Simulation summary

At the MACE-MPA-0 (machine-learned potential) level, BInN2 in #8 (+3% uniaxial strain parallel to [010]) shows a cell volume per atom of 12.0 Å³ per atom. At the WC level, ordered CoNiSi0.5Ge0.5 in #156 shows a net magnetic moment μ of 0.00 Bohr magnetons per atom. According to revTPSS, GeSiVZr in #25 (remark: doubtful: it includes the strain energy of another functional's geometry) has a heat of formation of -0.50 eV per atom. According to HSE06@PBE, N8Si3Zr3 in #174 (-0.8% (0001) biaxial strain) has a calculated band-gap energy of 3.26 eV. According to DFT-PBEsol, BiCdSSb in #129 (under 3 GPa pressure) has a cell volume per atom of 23.5 Å³ per atom. At the PBE+D3(BJ) level, ordered Mg0.75Zn0.25O in #166 shows a cell volume per atom of 9.4 Å³ per atom. At the DFT-PBEsol level, WMoO6 in P4/mmm (remark: doubtful) shows a density of states N(E) averaged over approximately EF ± 0.2 eV of 0.102 states/eV per atom. According to DFT-PBEsol, O6PbSr2Ti in #123 has a mass density of 6.518 g/cc, a mean nearest-neighbor separation of 2.149 Å, an a-axis lattice constant of 5.725 Å, a c of 4.090 Å and a min. NN distance for Pb of 2.045 Å. According to MACE-MPA-0 (machine-learned potential), N7NbZr6 in #166 (-0.5% (0001) biaxial strain) has a cell volume per atom of 12.0 Å³ per atom. According to DFT-PBEsol, BaNiS2 in #129 (+2% uniaxial strain parallel to [110]) has an a-axis lattice constant of 4.374 Å, a c of 8.733 Å, a mass density of 5.173 g/cc, a mean nearest-neighbor separation of 2.476 Å, a distance from barium to the closest atom in its first coordination shell of 3.079 Å and a distance from barium to the furthest atom in its first coordination sphere of 3.646 Å. In experiments on unstrained BaNiS2 (P4/nmm), a = 4.43, c = 8.893 Å (diffraction). In experiments on unstrained BaNiS2 (tetragonal, P4/nmm), the density is 4.93 g/cm³ (single crystal, from cell volume, X-ray). According to MACE-MPA-0 (machine-learned potential), Al4NiPtRu2 in #6 (remark: doubtful: it relaxed to a cell whose proportions differ from the given one's by over 8%) has a frequency of the lowest Γ-point optical mode (negative values denote imaginary frequencies) of 56.17 cm-1. At the SevenNet-0+D3(BJ) (machine-learned potential) level, CK2O3 in #194 (+3% uniaxial deformation along [0001], cell otherwise fixed) shows an energy difference ΔE with respect to the unstrained lattice of 1.287 meV/atom and a stress along the uniaxial loading direction (positive for tension) of 0.820 GPa. According to DFT-PBE, CoAg in P-6m2 (-2.4% uniaxial strain along [1-100]) has a net magnetic moment μ of 0.86 Bohr magnetons per atom. At the DFT-PBE level, Ga2NAs in P3m1 (+0.5% biaxial strain in the (10-10) plane) shows a c of 6.128 Å, a mass density of 5.417 g/cc, a mean nearest-neighbor separation of 2.119 Å, a distance from gallium to the closest atom in its first coordination shell of 1.975 Å, a distance from gallium to the furthest atom in its first coordination sphere of 2.168 Å and a relative change in the (10-10) interplanar spacing of -0.389 %. At the revTPSS level, Au3Ge in #225 (under 10 GPa pressure) shows a density of states N(E) averaged over approximately EF ± 0.2 eV of 0.171 states/eV per atom and a mean Fermi velocity ⟨vF⟩ of 12.31 10⁵ m/s. According to PBE+U, BaEuO6Zr2 in #123 has a heat of formation of -3.69 eV per atom.